{"formula": "alpha-LiH₂N", "sg": "I4̄, No. 82", "case": "under biaxial strain of -3% in the (110) plane", "xc": "r2SCAN", "remark": "without LO-TO splitting", "highest zone-center phonon [cm⁻¹]": 3523, "observed": "unstrained LiH2N (I-4): highest zone-centre phonon = 3310 cm⁻¹ (powder, FT-IR transmission)"}
{"formula": "NaAu3Se2", "sg": "P-3m1", "xc": "vdW-DF-cx", "remark": "without LO-TO splitting", "highest zone-center phonon [cm⁻¹]": 255}
{"formula": "B₂AlP₂As", "sg": "P3m1, No. 156", "case": "under uniaxial strain of +1.2% in the [0001] direction", "xc": "PBE+D3", "remark": "without LO-TO splitting", "highest zone-center phonon [cm⁻¹]": 738}
{"formula": "Bi₂LuO₄Cl", "sg": "P4/mmm, No. 123", "case": "under biaxial strain of -1.5% in the (001) plane", "xc": "PBE", "remark": "without LO-TO splitting", "highest zone-center phonon [cm⁻¹]": 549}
{"formula": "Zr₂SrBaO₆", "sg": "Amm2, No. 38", "xc": "PBEsol", "remark": "without LO-TO splitting", "highest zone-center phonon [cm⁻¹]": 754}
{"formula": "NiW₃", "sg": "Pm3̄m, No. 221", "xc": "PBEsol", "remark": "without LO-TO splitting", "highest zone-center phonon [cm⁻¹]": 227}
{"formula": "MoW₂Si₆", "sg": "C222, No. 21", "case": "uniaxial ε_[001] = -1.5%, ε_⊥ = 0", "xc": "optB88-vdW", "remark": "without LO-TO splitting", "highest zone-center phonon [cm⁻¹]": 421}
{"formula": "ordered NbS₀.₅Se₁.₅", "sg": "P6̄m2, No. 187", "xc": "GFN1-xTB (tight binding)", "remark": "without LO-TO splitting", "highest zone-center phonon [cm⁻¹]": 320}